Simulation summary

Q: What does r²SCAN give for the (100) surface of K2CdCl4 in C2/m (11.5 Å film)?
A: The surface formation energy is 0.22 J m-2.

Task: estimate the HSE result for the (010) surface of Ag2SnTe3 in Fdd2 (13.5 Å film) (remark: doubtful: it includes the strain energy of another functional's geometry).
Answer: surface formation energy 0.27 J m-2

Q: What does HSE give for MgCd4S5 in R3m?
A: The lattice constant a is 4.132 Å, the cell parameter along the c axis is 50.61 Å, the density ρ is 4.221 g/cc, the average nearest-neighbour interatomic distance is 2.517 Å and the shortest nearest-neighbor distance is 2.444 Å.

Q: What does vdW-DF3-opt1 give for Cs2PdTeSe in Pmc21?
A: The formation enthalpy is -0.90 eV atom⁻¹.

Task: estimate the GGA-PBEsol result for substitutional N on the O site (6-fold site) in Rb2LaNb2O7Cl in P4/mmm (doped with 14.3% nitrogen).
Answer: total magnetization of the cell 1 μB

Q: What does r²SCAN give for neutral O at an interstitial site in Cd4Zn2S3Te3 in P3m1 (36-atom supercell)?
A: The largest displacement of a host atom is 1.537 Å.

Q: What does HSE give for ZrNi3Zn2 in P-3m1?
A: The D(E) averaged from about 0.4 eV below to about 0.4 eV above EF is 0.482 states/eV per atom.

Q: What does HISS give for the (111) face of Mn3Ir in Pm-3m (film thickness 4.1 Å)?
A: The magnetic moment per atom is 3.40 Bohr magnetons per atom.

Task: estimate the r²SCAN result for the (110) face of Fe2CoPt3 in P2/m (film thickness 9.2 Å).
Answer: calculated energy gap 0.00 eV

Q: What does HSE give for the (100) face of Sr2MnO3F in P4/nmm (film thickness 3.8 Å) (remark: not the ground state)?
A: The magnetic moment per atom is 0.57 Bohr magnetons per atom.

Q: What does HSE give for a neutral vacant F site in AgF3 in Im-3 (F-rich limit, 32-atom supercell) (remark: doubtful: it includes the strain energy of another functional's geometry)?
A: The ΔEf is 0.74 eV.

Task: estimate the optPBE-vdW result for the (10-10) face of ScHfP2 in R-3m (film thickness 10.6 Å) (remark: doubtful: it includes the strain energy of another functional's geometry).
Answer: surface formation energy 2.10 J m-2

Task: estimate the PET-OMat-S (machine-learned potential) result for Al2PAs in Pca2_1.
Answer: softest optical mode frequency at q = 0 (negative if unstable) 97.78 cm^-1

Q: What does r2SCAN+rVV10 give for substitutional Si on the Al site in WCrFeAl in F-43m (1-in-8 replacement) (remark: doubtful: the cells may be in different spin or electronic states, so their differences needn't come from the stated change)?
A: The ΔE_sub is -0.23 eV.

Q: What does HISS give for a (100) thin film of BaSr8Ca4 (film thickness ~7 Å, plane indexed on the ordered lattice, Na replacing the outermost Ca atoms)?
A: The WF is 2.56 eV.

Q: What does r2SCAN+D3(BJ)-ATM give for neutral O at an interstitial site in Ti6PtIn in Pm-3 (32-atom host supercell, chemical potentials taken from the elemental phases) (remark: doubtful: it includes the strain energy of another functional's geometry)?
A: The ΔEf is -4.46 eV.

As measured, ZrMo2O8 (C2/c) has a volume of 13.00 Å³/atom (diffraction).
Task: estimate the PET-OMat-S+D3(BJ) (machine-learned potential) result for ZrMo2O8 in P-3m1.
Answer: atomic volume 16.6 Å³ per atom

Task: estimate the GGA-PBEsol result for YHfNi in P4/nmm.
Answer: D(E) averaged from about 0.2 eV below to about 0.2 eV above EF 0.944 states/eV per atom, polycrystalline shear modulus in the Voigt-Reuss-Hill approximation 36.96 GPa, Hill Young's modulus EH 97.96 GPa, second-order elastic constant C11 148.1 GPa, second-order elastic constant C12 58.24 GPa and second-order elastic constant C13 69.05 GPa

Task: estimate the GGA-PBEsol result for the (110) surface of MnPtCuAl in F-43m (4.2 Å film).
Answer: largest on-site spin moment 3.974 μB

Q: What does LDA (VWN) give for Ca2RuAlO6 in Fm-3m (remark: not the ground state)?
A: The magnetic moment per atom is 0.10 Bohr magnetons per atom.

Q: What does r2SCAN+rVV10 give for substitutional Ni on the Pd site in Zr2PdAu3 in P4mm (1-in-4 replacement)?
A: The D(E) averaged from about 0.4 eV below to about 0.4 eV above EF is 0.375 states/eV per atom.

Task: estimate the PET-OMat-S+D3(BJ) (machine-learned potential) result for In4AsP3S8Se8 in C2.
Answer: formation enthalpy -0.32 eV atom⁻¹

Task: estimate the r2SCAN+D3(BJ)-ATM result for the neutral In self-interstitial in Y2ScInN4 in Pmm2 (32-atom host supercell, chemical potentials taken from the elemental phases).
Answer: ΔEf 9.11 eV

Task: estimate the HSE result for Na3GaI4 in I4/mmm.
Answer: atomic volume 34.9 Å³ per atom

Task: estimate the PBEsol+U result for the (11-20) face of PdNiF6 in R-3 (film thickness 9.8 Å).
Answer: magnetic moment per atom 0.25 Bohr magnetons per atom

Task: estimate the GGA-PBEsol result for a neutral vacant Rh site in RhNi in I4_1/amd (36-atom supercell).
Answer: D(E) averaged from about 0.4 eV below to about 0.4 eV above EF 1.696 states/eV per atom

Task: estimate the r²SCAN result for a neutral vacant Pb site in antiperovskite La3PbC (40-atom supercell).
Answer: D(E) averaged from about 0.4 eV below to about 0.4 eV above EF 0.642 states/eV per atom

Task: estimate the HSE result for Ca2Mg6Y in P6/mmm.
Answer: calculated energy gap 0.00 eV

Q: What does GGA-PBEsol give for the (110) face of MgAu8Al2 in C2/m (film thickness 7.7 Å)?
A: The average nearest-neighbour interatomic distance is 2.582 Å, the extent of the slab's atomic coordinates along the surface normal is 6.968 Å and the shortest nearest-neighbor distance is 2.519 Å.

Q: What does r²SCAN give for PrAu2In in Fm-3m?
A: The D(E) averaged from about 0.2 eV below to about 0.2 eV above EF is 2.069 states/eV per atom, the mean Fermi velocity ⟨vF⟩ is 1.836 10⁵ m/s, the near-EF spin polarization is 73.42 % and the largest on-site spin moment is 2.168 μB.

Q: What does RS-DDH give for K2TeCl4I2 in I4/mmm?
A: The calculated energy gap is 3.18 eV.

Q: What does GGA-PBEsol give for the (10-11) face of Sc4HfAl2 in R-3m (film thickness 8.2 Å)?
A: The surface formation energy is 1.62 J m-2.